{"formula": "PbSiO3", "sg": "P2/c", "xc": "r2SCAN+rVV10, corrected for spin-orbit coupling", "formation enthalpy [eV per atom]": -2.35, "lab value": "formation enthalpy = -273.5 kcal/mol (alamosite)"}
{"formula": "alpha′-Ga₂S₃", "sg": "Cc", "xc": "DFT (r2SCAN)", "remark": "the highest of several in any direction", "wavenumber of the LO mode at the zone centre [cm-1]": 432, "lab value": "Ga2S3 (γ, F-43m): zone-centre LO phonon = 10.8 THz (298 K, infrared reflectivity)"}
{"formula": "beta-K2SO4-type Tl₂SeO₄", "xc": "HSE06+D3", "remark": "D3 may have made this false", "computed Eg [eV]": 4.92}
{"formula": "ε-FeSi", "sg": "P213", "xc": "BEEF-vdW", "elastic tensor component C33 [GPa]": 392, "elastic tensor component C44 [GPa]": 156, "elastic tensor component C66 [GPa]": 156, "lab value": "C44 = 139.2 GPa (single crystal, 6.5 K, ultrasonic pulse-echo)"}
{"formula": "rhombohedral ReCl₃", "sg": "R3̄m", "xc": "revPBE+D3", "lattice parameter along the a axis [Å]": 10.255, "lattice parameter c [Å]": 19.774, "lab value": "a = 10.33, c = 20.36 Å (single crystal, high-temperature form, hexagonal axes, X-ray diffraction)"}
{"formula": "alpha-Cr", "xc": "r2SCAN0", "bulk modulus B0 [GPa]": 84, "lab value": "bulk modulus = 160 GPa (bcc)"}
{"formula": "hexagonal perovskite Ba₅Nb₄O₁₅", "xc": "HSE06+D3", "formation enthalpy [eV per atom]": -3.10}
{"formula": "orthorhombic BiTaO₄", "sg": "Pnna", "case": "at the r2SCAN geometry", "xc": "QSGW with the vertex", "computed Eg [eV]": 5.51, "lab value": "BiTaO4 (phase not stated): band gap = 2.6 eV"}
{"formula": "monoclinic TiS₃", "sg": "P2₁/m", "case": "geometry optimized at the r²SCAN+rVV10 level", "xc": "G0W0@PBE", "computed Eg [eV]": 1.03, "lab value": "band gap = 1.0 eV"}
{"formula": "monoclinic CrF₂", "sg": "P2₁/c", "xc": "BEEF-vdW, with its ensemble's spread", "formation enthalpy [eV per atom]": -2.45, "lab value": "formation enthalpy = -181 kcal/mol (single crystal, 298 K)"}
{"formula": "L12 FePd₃", "xc": "vdW-DF3-opt2", "net magnetization [μB per atom]": 1.07, "lab value": "saturation moment per atom = 1.1 μB (Cu3Au type, polycrystal, atomically ordered, extrapolated to 0 K, magnetisation)"}
{"formula": "Rh2Si", "sg": "Pnma", "xc": "B3LYP", "formation enthalpy [eV per atom]": -0.75}
{"formula": "orthorhombic BaZnF₄", "sg": "Cmc2₁", "xc": "AM05", "computed direct band gap [eV]": 4.79}
{"formula": "rock-salt EuO", "xc": "AM05", "net magnetization [μB per atom]": 3.45, "lab value": "saturation moment per atom = 3.5 μB (cubic)"}
{"formula": "gamma-CuI", "sg": "F-43m", "xc": "HSEsol", "remark": "without LO-TO splitting", "top zone-centre optical mode [cm-1]": 137, "lab value": "highest zone-centre phonon = 133.3 cm⁻¹ (zinc blende (gamma), single crystal, 10 K, first-order Raman scattering)"}
{"formula": "Mn3B4", "sg": "Immm", "xc": "vdW-DF-cx", "net magnetization [μB per atom]": 0.29}
{"formula": "Cu2Sb-type Mn₂Sb", "xc": "HSEsol", "average volume per atom [Å3/atom]": 19.5, "lab value": "volume = 18.17 Å³/atom (diffraction)"}
{"formula": "monoclinic CrS", "xc": "RPBE", "spin contribution to the Cr magnetic moment [Bohr magnetons]": 3.17, "lab value": "ordered moment = 3.4 μB (monoclinic, for Cr, neutron diffraction)"}
{"formula": "delta-NaAsSe₂", "xc": "OFR2", "formation enthalpy [eV per atom]": -0.57}
{"formula": "orthorhombic Pb₄V₂O₄(Se₂O₅)(SeO₃)₄", "sg": "Fdd2", "xc": "optB86b-vdW", "lattice parameter along the a axis [Å]": 12.317, "cell length b [Å]": 24.775, "lattice parameter c [Å]": 12.979, "lab value": "a = 12.215, b = 25.029 Å (single crystal, 296 K, single-crystal X-ray diffraction, on the paper's own axes)"}
{"formula": "rhombohedral BiSbTeSe₂", "sg": "R3m", "xc": "DFT-PBEsol", "average volume per atom [Å3/atom]": 28.9}
{"formula": "hexagonal Pr₂O₃", "xc": "DFT (LDA)", "formation enthalpy [eV per atom]": -3.57, "lab value": "formation enthalpy = -1810 kJ/mol (powder, 298.15 K, assessed solution calorimetry)"}
{"formula": "monoclinic Li₂WO₃(TeO₃)", "sg": "P2₁/c", "xc": "r2SCAN+D4", "formation enthalpy [eV per atom]": -2.04}
{"formula": "tetragonal CoGa₃", "sg": "P4₂/mnm", "xc": "AM05", "net magnetization [μB per atom]": 0.00}
{"formula": "trigonal CsTa₃O₆(SeO₃)₂", "sg": "P3̄m1", "case": "at the r2SCAN geometry", "xc": "an optimally tuned hybrid with spin-orbit coupling", "computed Eg [eV]": 4.85}
{"formula": "CeNiC2", "sg": "Amm2", "xc": "vdW-DF2", "net magnetization [μB per atom]": 0.27}
{"formula": "cubic Eu₃S₄", "sg": "I4̄3d", "xc": "hybrid DFT (HSE06)", "formation enthalpy [eV per atom]": -1.92}
{"formula": "orthorhombic LiClO₄", "sg": "Pnma", "xc": "PBE0", "average volume per atom [Å3/atom]": 12.2, "lab value": "volume = 12.05 Å³/atom (diffraction)"}
{"formula": "orthorhombic CdSb", "sg": "Pbca", "xc": "DFT (r2SCAN)", "cohesive energy per atom [eV per atom]": 1.91}
{"formula": "LiSrAlF₆ (LiSAF)", "xc": "optB86b-vdW", "formation enthalpy [eV per atom]": -3.73}
{"formula": "rock-salt CaO", "xc": "HSE06+D3", "formation enthalpy [eV per atom]": -3.20, "lab value": "formation enthalpy = -635.1 kJ/mol (cubic, 298 K)"}
{"formula": "double perovskite Ba₂CoWO₆", "xc": "revPBE+D3", "average volume per atom [Å3/atom]": 13.3, "lab value": "volume = 13.33 Å³/atom (diffraction)"}